{"compound": "Mg₄Se₅Zn", "space_group": "I4/m", "method": "GGA-PBE", "remark": "without LO-TO splitting", "maximum zone-center phonon frequency (no LO-TO splitting) [cm⁻¹]": 223}
{"compound": "As₃Lu₄P", "space_group": "Pm-3m", "method": "GGA-PBEsol", "remark": "without LO-TO splitting", "maximum zone-center phonon frequency (no LO-TO splitting) [cm⁻¹]": 255}
{"compound": "CdHgTe₂", "space_group": "P3m1", "system": "-2% biaxial strain in the (0001) plane", "method": "PET-OMat-S+D3(BJ) (machine-learned potential)", "remark": "without LO-TO splitting", "maximum zone-center phonon frequency (no LO-TO splitting) [cm⁻¹]": 149}
{"compound": "WMoS4", "space_group": "P-6m2", "system": "at 1 GPa", "method": "PBE+D3(BJ)", "remark": "without LO-TO splitting", "maximum zone-center phonon frequency (no LO-TO splitting) [cm⁻¹]": 470}
{"compound": "silicon ditelluride", "space_group": "Ibam", "method": "rev-vdW-DF2", "remark": "without LO-TO splitting", "maximum zone-center phonon frequency (no LO-TO splitting) [cm⁻¹]": 386}
{"compound": "InAlO3", "space_group": "P63/mmc", "method": "GGA-PBEsol", "remark": "without LO-TO splitting", "maximum zone-center phonon frequency (no LO-TO splitting) [cm⁻¹]": 760}
{"compound": "diamond-cubic germanium", "observed": "highest zone-centre phonon 301 cm⁻¹ (Raman spectroscopy)", "method": "GFN1-xTB (tight binding)", "remark": "without LO-TO splitting", "maximum zone-center phonon frequency (no LO-TO splitting) [cm⁻¹]": 228}
{"compound": "Bi₄P", "space_group": "I4/mmm", "method": "PET-OMAD-S (machine-learned potential)", "remark": "doubtful: it relaxed to a cell whose proportions differ from the given one's by over 8%; without LO-TO splitting", "maximum zone-center phonon frequency (no LO-TO splitting) [cm⁻¹]": 88}
{"compound": "AlKO₆Ti₂", "space_group": "Pmm2", "method": "SevenNet-0 (machine-learned potential)", "remark": "doubtful: it relaxed to a cell whose proportions differ from the given one's by over 8%; without LO-TO splitting", "maximum zone-center phonon frequency (no LO-TO splitting) [cm⁻¹]": 916}
{"compound": "1T-hafnium diselenide", "method": "r2SCAN+rVV10", "remark": "without LO-TO splitting", "maximum zone-center phonon frequency (no LO-TO splitting) [cm⁻¹]": 222}
{"compound": "anatase hafnia", "space_group": "I4₁/amd", "observed": "HfO2 (P21/c): highest zone-centre phonon 773 cm⁻¹ (Raman scattering)", "method": "GGA-PBE", "remark": "without LO-TO splitting", "maximum zone-center phonon frequency (no LO-TO splitting) [cm⁻¹]": 631}
{"compound": "AgRe", "space_group": "Cmmm", "method": "PET-OMat-S (machine-learned potential)", "remark": "without LO-TO splitting", "maximum zone-center phonon frequency (no LO-TO splitting) [cm⁻¹]": 176}
{"compound": "GaBP2", "space_group": "P3m1", "system": "+1.6% biaxial strain in the (0001) plane", "method": "PET-OMat-S (machine-learned potential)", "remark": "without LO-TO splitting", "maximum zone-center phonon frequency (no LO-TO splitting) [cm⁻¹]": 679}
{"compound": "tetragonal PTO", "observed": "highest zone-centre phonon 626.8 cm⁻¹ (tetragonal perovskite, ceramic, 300 K, unpolarised Raman)", "method": "GGA-PBE", "remark": "without LO-TO splitting", "maximum zone-center phonon frequency (no LO-TO splitting) [cm⁻¹]": 750}
{"compound": "nickel monoboride", "space_group": "P6₃/mmc", "system": "+3% biaxial strain in the (0001) plane", "method": "r2SCAN meta-GGA", "remark": "without LO-TO splitting", "maximum zone-center phonon frequency (no LO-TO splitting) [cm⁻¹]": 1160}
{"compound": "Ge₄S₇Se", "space_group": "P3m1", "method": "PET-MAD-S 1.6+D3(BJ) (machine-learned potential)", "remark": "without LO-TO splitting", "maximum zone-center phonon frequency (no LO-TO splitting) [cm⁻¹]": 417}
{"compound": "rhombohedral bismuth", "observed": "highest zone-centre phonon 90 cm⁻¹ (rhombohedral, single crystal, 300 K, Raman scattering)", "method": "SevenNet-l3i5 (machine-learned potential)", "remark": "without LO-TO splitting", "maximum zone-center phonon frequency (no LO-TO splitting) [cm⁻¹]": 109}
{"compound": "Ti2TaNbRu4", "space_group": "P4/mmm", "method": "PET-OMat-S (machine-learned potential)", "remark": "without LO-TO splitting", "maximum zone-center phonon frequency (no LO-TO splitting) [cm⁻¹]": 259}
{"compound": "hcp magnesium metal", "observed": "highest zone-centre phonon 7.23 THz (hcp, 290 K, Γ3+ mode, from force-constant fit to measured phonon data)", "method": "GGA-PBEsol", "remark": "without LO-TO splitting", "maximum zone-center phonon frequency (no LO-TO splitting) [cm⁻¹]": 253}
{"compound": "Fe₂NiPt", "space_group": "R3m", "method": "MACE-MPA-0 (machine-learned potential)", "remark": "without LO-TO splitting", "maximum zone-center phonon frequency (no LO-TO splitting) [cm⁻¹]": 241}
{"compound": "CGePb₂", "space_group": "P3m1", "method": "PET-OMat-S (machine-learned potential)", "remark": "without LO-TO splitting", "maximum zone-center phonon frequency (no LO-TO splitting) [cm⁻¹]": 403}
{"compound": "RuIr3O8", "space_group": "R-3", "method": "GGA-PBE", "remark": "without LO-TO splitting", "maximum zone-center phonon frequency (no LO-TO splitting) [cm⁻¹]": 668}
{"compound": "Ba₂LaO₆Ta", "space_group": "R-3", "method": "PET-OMAD-S (machine-learned potential)", "remark": "without LO-TO splitting", "maximum zone-center phonon frequency (no LO-TO splitting) [cm⁻¹]": 744}
{"compound": "fluorite-type nickel disilicide", "system": "+3% uniaxial strain along [001]", "method": "GFN1-xTB (tight binding)", "remark": "without LO-TO splitting", "maximum zone-center phonon frequency (no LO-TO splitting) [cm⁻¹]": 207}
{"compound": "ZnSiN2", "space_group": "P-6m2", "method": "PET-MAD-S 1.6 (machine-learned potential)", "remark": "without LO-TO splitting", "maximum zone-center phonon frequency (no LO-TO splitting) [cm⁻¹]": 733}
{"compound": "YGa2Al3N6", "space_group": "P3m1", "method": "MACE-MPA-0 (machine-learned potential)", "remark": "without LO-TO splitting", "maximum zone-center phonon frequency (no LO-TO splitting) [cm⁻¹]": 765}
{"compound": "Al₄Mo₃Ni₂", "space_group": "C222", "method": "SevenNet-l3i5 (machine-learned potential)", "remark": "without LO-TO splitting", "maximum zone-center phonon frequency (no LO-TO splitting) [cm⁻¹]": 324}
{"compound": "strontium hydride fluoride", "space_group": "F-43m", "method": "PET-OMat-S (machine-learned potential)", "remark": "without LO-TO splitting", "maximum zone-center phonon frequency (no LO-TO splitting) [cm⁻¹]": 775}
{"compound": "ZrCl4", "space_group": "P2/c", "method": "PBE+D3(BJ)", "remark": "without LO-TO splitting", "maximum zone-center phonon frequency (no LO-TO splitting) [cm⁻¹]": 396}
{"compound": "AsGa₄P₂Sb", "space_group": "Cm", "method": "MACE-MPA-0 (machine-learned potential)", "remark": "without LO-TO splitting", "maximum zone-center phonon frequency (no LO-TO splitting) [cm⁻¹]": 334}
{"compound": "MgO₂Zn", "space_group": "R-3m", "system": "-1.5% uniaxial strain along [11-20]", "method": "GGA-PBEsol", "remark": "without LO-TO splitting", "maximum zone-center phonon frequency (no LO-TO splitting) [cm⁻¹]": 621}
{"compound": "HgPd₂Sc", "space_group": "Fm-3m", "method": "DFT-LDA", "remark": "without LO-TO splitting", "maximum zone-center phonon frequency (no LO-TO splitting) [cm⁻¹]": 201}